Computed values

According to rVV10, rock-salt aluminum arsenide in Fm-3m (remark: doubtful: it includes the strain energy of another functional's geometry) has a formation energy of -0.1 eV per atom. In the lab, AlAs (F-43m) shows a formation enthalpy of -27.8 kcal/mol, or -0.603 eV/atom (298 K).

According to LDA, a (110) film of Al (about 10 Å thick, with Ni for the outermost Al) has a density of states within about 0.2 eV of the Fermi level of 0.487 states/eV per atom.

According to non-SCC DFTB (tight binding), the (100) face of rutile-type silica (8.5 Å thick film) has a surface energy of 0.9 J/m². In the lab, SiO2 (phase not stated) shows a mean surface energy of 0.287 J/m².

According to r2SCAN, monoclinic scandium oxide has a calculated widest gap near the Fermi level of 4.023 eV and a calculated gap between filled and empty levels of 4.023 eV. When Sc2O3 (Ia-3) is measured, the band gap is 5.7 eV.

At the PBE level, the (110) surface of L10 PtZn in P4/mmm (6.1 Å film) shows a surface energy of 1.5 J/m².

At the HSEsol level, the (110) face of ordered HgSe0.5Te0.5 in Pmc21 (11.6 Å thick film) shows an electron affinity of 4.7 eV.

According to HSE06@PBE, a freestanding sheet of gallium selenide in P-6m2 (2-layer stack) has an ionization energy of 5.8 eV. Experiment gives GaSe (P-6m2) an ionisation energy of 5.4 eV (ultraviolet photoemission in ultrahigh vacuum).

At the r2SCAN+D4 level, a neutral missing antimony atom (VSb) in Ga2AlInAs2BiSb in Pm (32-site supercell, all Δμ = 0 relative to the elemental phases) (remark: doubtful) shows a formation energy of 2.4 eV.

At the PBEsol level, ordered Ta0.5Nb0.5Sb in Imm2 shows a volume of 21 Å³ per atom.

At the PBE level, Ti substituting for In in InGa2AlO6 in R3 (1 in 4) shows a net spin moment of the cell of 0.924 μB and a largest spin moment on one atom of 0.635 μB.

At the MACE-MPA-0 (machine-learned potential) level, Na2S3 in Cmc21 (remark: doubtful: it relaxed to a cell whose proportions differ from the given one's by over 8%) shows a volume of 23 Å³ per atom.

According to PBEsol, the (100) face of Ga3Ir in P42/mnm (13.0 Å thick film) has a work function of 4.8 eV.

At the PBEsol level, zinc on the aluminum site (ZnAl) (4-fold site) in Al5Ni2 in I4/mmm (10% Zn doping) shows a lattice constant a of 2.803 Å, a lattice constant c of 24.25 Å, a mean distance from the doped site to its 4 nearest neighbours of 2.533 Å and a change in volume per atom of -0.693 %.

At the PBEsol level, a neutral Al vacancy in theta-Al2Cu in I4/mcm (24-atom cell) shows a density of states within about 0.4 eV of the Fermi level of 0.372 states/eV per atom.

At the PET-OMat-S (machine-learned potential) level, a neutral missing germanium atom (VGe) (site 3 of 5) in ordered Si0.5Ge2.5N4 in Cc (28-site supercell, all Δμ = 0 relative to the elemental phases) shows a formation energy of 8.9 eV.

At the PBE+D3(BJ) level, antimony on the selenium site (SbSe) (site 2 of 3) in ordered In0.75Ga0.25Se0.75S0.25 in P3m1 (1/12 substitution) shows a lattice constant a of 3.964 Å, a lattice constant c of 16.05 Å, a mean distance from the doped site to its 3 nearest neighbours of 2.611 Å and a change in volume per atom of 0.797 %.